First-principles data

Task: estimate the LDA result for C16H22Br6F2N2Pb [P-1, No. 2].
Answer: atomic volume 11.5 A^3/atom

Q: What does r2SCAN give for Ga1 La2 Te1 [R-3m, No. 166]?
A: The atomic volume is 33.0 A^3/atom.

Q: What does HSEsol give for Mo6 Ta1 Zr1 [Amm2, No. 38]?
A: The atomic volume is 16.0 A^3/atom.

Q: What does r2SCAN give for C1 Ge3 Nb2 Si2 [Cmm2, No. 35]?
A: The atomic volume is 17.5 A^3/atom.

Task: estimate the r2SCAN result for O4 Sn2 Ti1 [P42/mbc, No. 135] (ε_biax = +1.5% in the (001) plane).
Answer: atomic volume 15.8 A^3/atom

Experiment gives PbO2 (P42/mnm) a volume of 13.87 Å³/atom (diffraction).
Q: What does SCAN+rVV10 give for beta-PbO2?
A: The atomic volume is 14.0 A^3/atom.

In experiments on HgSe (F-43m), the volume is 28.07 Å³/atom (diffraction).
Q: What does PET-OMat-S (machine-learned potential) give for zincblende HgSe [F-43m, No. 216]?
A: The atomic volume is 30.8 A^3/atom.

When VPt (P4/mmm) is measured, the volume is 14.08 Å³/atom (diffraction).
Task: estimate the PBEsol result for VPt [P4/mmm].
Answer: atomic volume 13.8 A^3/atom

Task: estimate the rVV10 result for F [Cmce, No. 64] (P = 6 GPa).
Answer: atomic volume 10.5 A^3/atom

Q: What does r2SCAN give for cubic MgZrF6?
A: The atomic volume is 15.9 A^3/atom.

Q: What does vdW-DF2 give for Zr2PtPd3Si4 [P-4m2]?
A: The atomic volume is 17.7 A^3/atom.

Task: estimate the mBEEF result for Cu1 Ga1 In1 Pt1 [F-43m, No. 216].
Answer: atomic volume 15.5 A^3/atom

When AlSb (F-43m) is measured, the volume is 28.86 Å³/atom (diffraction).
Task: estimate the PBEsol result for wurtzite AlSb.
Answer: atomic volume 29.3 A^3/atom

Q: What does PET-MAD-S 1.6 (machine-learned potential) give for Br5 Cl1 Cs2 Ti1 [I4mm, No. 107]?
A: The atomic volume is 34.2 A^3/atom.

Q: What does r2SCAN give for MgGa2HfO6 [R3] (-1.5% uniaxial strain along [0001])?
A: The atomic volume is 10.4 A^3/atom.

Q: What does optB86b-vdW give for Pb1 Rh2 Sn3 [Fmm2, No. 42]?
A: The atomic volume is 20.4 A^3/atom.

Experiment gives Po1 Y1 (Fm-3m) a volume of 30.53 Å³/atom (diffraction).
Q: What does rev-vdW-DF2 give for Po1 Y1 [P63/mmc, No. 194]?
A: The atomic volume is 31.7 A^3/atom.

Q: What does PET-OMat-S+D3(BJ) (machine-learned potential) give for C2 N2 [Pbca, No. 61]?
A: The atomic volume is 17.9 A^3/atom.

Task: estimate the PET-OMAD-S+D3(BJ) (machine-learned potential) result for TaP [I41md] (-1% uniaxial strain along [001]).
Answer: atomic volume 14.9 A^3/atom

Q: What does PET-OMat-S (machine-learned potential) give for Al2 C2 Cr3 Zr1 [P3m1, No. 156]?
A: The atomic volume is 12.6 A^3/atom.

Task: estimate the vdW-DF result for Al4 Cu1 Ge2 Y1 [R-3m, No. 166].
Answer: atomic volume 20.0 A^3/atom

Task: estimate the PET-OMAD-S+D3(BJ) (machine-learned potential) result for Ga8TeSe4S3 [P3m1] (-0.8% biaxial strain in the (0001) plane).
Answer: atomic volume 22.2 A^3/atom

Measurements on Ba3 O9 W2 (R-3c) at ambient pressure find a volume of 14.77 Å³/atom (diffraction).
Q: What does MACE-MPA-0+D3(BJ) (machine-learned potential) give for Ba3 O9 W2 [R-3m, No. 166] (P = 3 GPa)?
A: The atomic volume is 14.2 A^3/atom.

Task: estimate the HSE06 result for Sb2Ga2S5Se [C2].
Answer: atomic volume 26.6 A^3/atom

Task: estimate the HSE12s result for Bi1 Co2 Ga1 Nb2 [I-42d, No. 122].
Answer: atomic volume 16.5 A^3/atom

Q: What does r2SCAN give for Al3 Nb2 Ni1 [R-3m, No. 166]?
A: The atomic volume is 14.8 A^3/atom.

Task: estimate the r2SCAN result for Al2 In1 [P-3m1, No. 164].
Answer: atomic volume 19.5 A^3/atom

Measurements on CaWO4 (I41/a) find a volume of 13.04 Å³/atom (298 K, diffraction).
Task: estimate the PBEsol result for scheelite CaWO4.
Answer: atomic volume 12.8 A^3/atom

Task: estimate the r2SCAN result for K1 La1 O6 Sn1 Zr1 [I-4, No. 82] (ε_biax = +1% in the (110) plane).
Answer: atomic volume 13.8 A^3/atom

Task: estimate the MACE-MPA-0+D3(BJ) (machine-learned potential) result for Cl3 O1 P1 [Pmn21, No. 31] (P = 4.5 GPa).
Answer: atomic volume 22.0 A^3/atom

Task: estimate the PBEsol result for Ca3 Hg1 [Cmcm, No. 63].
Answer: atomic volume 33.8 A^3/atom

Task: estimate the PBEsol result for TiAlMo5 [Fmm2].
Answer: atomic volume 15.3 A^3/atom